Calculated properties

MgAgBr3 (R-3, no. 148); PBEsol; volume 26 Å3/atom
Ba4N2HCl (R-3m, no. 166); r²SCAN+D3(BJ)-ATM; static εr 52
GaAl2N3 (P3m1, no. 156), -3% [0001] uniaxial strain; HSE06; calculated minimum direct band gap 4.578 eV; vs measured: GaAl2N3 (alloy, P63mc): band gap 4.87 eV (film, optical transmittance and reflectance)
SrBiBS4 (C2/m, no. 12), +1.2% (100) biaxial strain; PBEsol; strain energy per atom 1.651 meV per atom; average of the two in-plane principal stresses (tension taken as positive) 0.955 GPa
InGaS3 (Cmc21, no. 36), +0.75% (010) biaxial strain; PBEsol+D3(BJ); calculated energy band gap 1.6 eV; vs measured: unstrained InGaS3 (P61): band gap 2.73 eV (imaging spectroscopic ellipsometry)
YTlSTe (R3m, no. 160); N12-SX; calculated minimum direct band gap 3.252 eV; directional harmonic mean hole mass ⟨1/mh*⟩⁻¹ 0.373 m0
Ti4GaN2S (P-6m2); PBEsol; intrinsic resistivity at 300 K 28 μΩ·cm
BaWAs3 (C2/m, no. 12), P = 3 GPa; HSE06; calculated energy band gap 0.0 eV
Cd3Zn2Se3STe (Cm), -1% uniaxial strain along [010]; CHGNet 0.3.0+D3(BJ) (machine-learned potential); volume 26 Å3/atom
α-PbO2-type GeO2 (Pbcn); TPSSh; calculated energy band gap 3.3 eV; vs measured: GeO2 (rutile, P42/mnm): optical gap 5.35 eV (direct-allowed transition)
Fr4ZnAs2 (R-3m); HSE06; calculated minimum direct band gap 1.073 eV
LaRuIrB2 (I-4m2, no. 119); PET-OMat-S (machine-learned potential); compression modulus 126 GPa
Rb2AgIrCl6 (I4/m, no. 87); PBEsol (remark: doubtful); directional harmonic mean hole mass ⟨1/mh*⟩⁻¹ 2.369 m0
Y3AlAs4 (R3m, no. 160); PBEsol; volume 30 Å3/atom
BeHg3S4 (P-43m, no. 215); PET-OMat-S (machine-learned potential); compression modulus 57 GPa
MgZn3S4 (P-43m), on the lattice of Zn3CdS4; r²SCAN; one-third of the trace of the high-frequency dielectric tensor 4.966; isotropically averaged refractive index n(λ → ∞) 2.228; optical birefringence (extraordinary minus ordinary) 0.000
TaNbAs2P2 (P1, no. 1); GAM; enthalpy of mixing ΔH_mix from the Cm end members TaNbAs4 and TaNbP4 41.33 meV per atom
In4AsSb3 (Pmm2, no. 25); r²SCAN; mass density 5.575 g/cm³; average nearest-neighbor distance ⟨dNN⟩ 2.748 angstrom; unit cell dimension a 4.559 angstrom; unit cell dimension b 9.137 angstrom; lattice parameter c 6.432 angstrom; average In-site bond length (4 nearest neighbors) 2.793 angstrom
MgAg4P2 (P42/mnm, no. 136); r²SCAN+D3(BJ); volume 18 Å3/atom
Hf2V3Co (R-3m, no. 166), +1% [11-20] uniaxial strain; r²SCAN; calculated energy band gap 0.0 eV
CaZnAuAl (Cmc21, no. 36); optB88-vdW (remark: doubtful: it includes the strain energy of another functional's geometry); formation energy from the elements -0.6 eV atom⁻¹
CaAg2Sn (Fm-3m, no. 225); PBEsol; near-Fermi-level density of states (DOS, window half-width ≈ 0.2 eV) 0.235 states/eV per atom; intraband plasma frequency ωp (isotropic average) 5.049 eV; product of resistivity and electron mean free path, averaged over directions 18.42 10⁻¹⁶ Ω m²
MnFe2 (Cmcm), -1.2% biaxial strain in the (100) plane; HSE06; volume 10 Å3/atom
TaMnPt2 (Fmmm, no. 69); OFR2; total magnetic moment per atom 0.7 Bohr magnetons per atom